[DFT (r2SCAN)] Au2CuSn3 (C2/m), -1.2% biaxial strain in the (100) plane: volume per atom = 21.2 A^3/atom
[PBE+rVV10L] hcp Pb (P63/mmc): volume per atom = 30.8 A^3/atom [experiment: volume = 29.31 Å³/atom (diffraction)]
[WC] R8 Si (R-3): volume per atom = 17.8 A^3/atom [experiment: Si (Fd-3m): volume = 20.02 Å³/atom (diffraction)]
[PET-OMat-S+D3(BJ) (machine-learned potential)] Al₄Se₃S (P3m1): volume per atom = 23.7 A^3/atom
[PBE+D3] GaS (P6₃mc): volume per atom = 22.2 A^3/atom [experiment: GaS (P63/mmc): volume = 21.57 Å³/atom (diffraction)]
[GFN1-xTB (tight binding)] GeSi₁₅ (Amm2): volume per atom = 22.1 A^3/atom
[SevenNet-0 (machine-learned potential)] PtK₂C₂ (P3̄m1): volume per atom = 24.6 A^3/atom
[MACE-MPA-0 (machine-learned potential)] Th₂P₂SeS (P2₁/m), at 2 GPa: volume per atom = 21.7 A^3/atom
[DFT (PBE)] cubic RbGeBr3 (Pm-3m): volume per atom = 34.5 A^3/atom [experiment: RbGeBr3 (Pna21): volume = 34.80 Å³/atom (diffraction)]
[PET-OMat-S (machine-learned potential)] VTa₃O₁₀ (Pm), -2% [010] uniaxial strain: volume per atom = 13.6 A^3/atom
[PBE+D3(BJ)] Sn3S5Se (P3m1), +1.5% biaxial strain in the (0001) plane: volume per atom = 23.4 A^3/atom
[PET-OMat-S (machine-learned potential)] InN (P6̄m2), at 3 GPa: volume per atom = 13.3 A^3/atom [experiment: InN (P63mc) at ambient pressure: volume = 15.39 Å³/atom (diffraction)]
[DFT-LDA] ideal beta-cristobalite GeO₂ (Fd3̄m) (remark: doubtful): volume per atom = 20.5 A^3/atom [experiment: GeO2 (P42/mnm): volume = 9.26 Å³/atom (diffraction)]
[PET-OMat-S (machine-learned potential)] TiZr₂HfO₈ (P2/m), biaxially strained by +1% in the (001) plane: volume per atom = 12.5 A^3/atom
[DFT (r2SCAN)] GdNaInHg (P4/nmm): volume per atom = 25.3 A^3/atom
[DFT (PBEsol)] NaSbO2 (R-3m): volume per atom = 14.2 A^3/atom
[revPBE] HgCd₄Te₅ (R3m): volume per atom = 38.2 A^3/atom
[DFT (PBE)] Sn₆Au₃V₁₇ (P31m): volume per atom = 15.9 A^3/atom
[DFT (r2SCAN)] NaHF₂ (R3̄m): volume per atom = 11.6 A^3/atom [experiment: volume = 11.98 Å³/atom (diffraction)]
[DFT (PBEsol)] AlInCdO₄ (R3m), biaxially strained by -0.8% in the (112̄0) plane: volume per atom = 12.2 A^3/atom
[AM05] Sn₆Cu₅Au (P3̄m1): volume per atom = 18.9 A^3/atom
[r2SCAN+rVV10] wurtzite GaP (P6₃mc): volume per atom = 20.1 A^3/atom [experiment: GaP (F-43m): volume = 20.24 Å³/atom (diffraction)]
[DFT (PBEsol)] Zr5Al2C3 (R-3m), -4.5% biaxial strain in the (0001) plane: volume per atom = 15.2 A^3/atom
[rigid-ion Morse (force field)] ZrAl₂SrO₆ (R32), at 6 GPa: volume per atom = 10.1 A^3/atom